First-principles data

Within r2SCAN meta-GGA, Zr13Hf7In14N30 (Pm) is found to have a bulk modulus of 123 GPa. AuTi2TaP6O24 (R3) was studied in r2SCANh, where its magnetic moment equals 0.00 μB/atom. NiLa4BaS4 (Cmcm) was studied in r2SCAN meta-GGA, where its formation energy equals -1.93 eV/atom. NbTaCs8As2S6 (P1) was studied in HSE06+D3, where its formation energy equals -1.18 eV/atom. Within HSE06 hybrid DFT, Ag2MgHf3Se8 (R-3m) is found to have a magnetic moment of 0.00 μB/atom. Ho2SeS2 (C2/c) was studied in HSE06 hybrid DFT (remark: 4f levels left out), where its calculated band gap equals 3.10 eV. MgPbI4 (P2/m) was studied in r2SCAN+rVV10, where its bulk modulus equals 16 GPa. Within r2SCAN+rVV10, the (10-10) facet of B3AsP2 (P3m1) is found to have a surface energy of 1.61 J/m2. Within r2SCAN meta-GGA, the (100) facet of WV5O12 (Cmmm) is found to have an adsorption energy of whole H2O in r2SCAN of -0.96 eV. The (110) facet of bcc gold was studied in r2SCAN meta-GGA, where its work function equals 5.10 eV. Measurements on Au (fcc, Fm-3m) find a work function of 5.37 eV ((110) face). Within r2SCAN+rVV10, Li8Ge2TeSe7 (Pmn2_1) is found to have a formation energy of -1.04 eV/atom. Within r2SCAN+rVV10, the (102) facet of In4SbAsP2 (I-4) is found to have a surface energy of 0.71 J/m2. Eu2Te4O11 (C2/c) was studied in r2SCAN meta-GGA, where its formation energy equals -1.78 eV/atom. Ba3Sn(PF6)8 (Amm2) was studied in HSE06+D3, where its volume equals 15.0 Å³/atom. Within r2SCAN+rVV10, SnLa3LiTe3 (P2_1/m) is found to have a formation energy of -1.50 eV/atom. Within r2SCAN+U, Fe2Si4O11 (P-1) (element: Li) is found to have a mean binding energy of Li in the voids of 2.61 eV, a mean voltage on filling with Li of 2.61 V, a swelling on filling with Li of -2.3 % and an energy above rivals once filled with Li of 61 meV per atom.